DFT results

- tetragonal Rb₂TlPO₄ (I4̄2m): r²SCAN mean atomic volume 19.6 Å3/atom
- Cu2AgC3N3S3 (Cm): HSE mean atomic volume 19.6 Å3/atom
- tetragonal Ru₂Ni₃Ag (P4/mmm): r²SCAN mean atomic volume 12.6 Å3/atom
- Li2PbGeSe3S (Cm): PET-OMat-S (machine-learned potential) mean atomic volume 24.2 Å3/atom
- MgCdPt2In2 (P-4m2): r²SCAN mean atomic volume 21.4 Å3/atom
- Ag2AsGaO4 (P-3m1): MACE-MPA-0 (machine-learned potential) mean atomic volume 13.6 Å3/atom
- rhombohedral zinc germanium nitride (R3̄m): mBEEF mean atomic volume 9.5 Å3/atom [observed: ZnGeN2 (Pna21): volume 11.40 Å³/atom (diffraction)]
- CsCdInBr2Cl4 (C2): PET-OMat-S (machine-learned potential) mean atomic volume 36.9 Å3/atom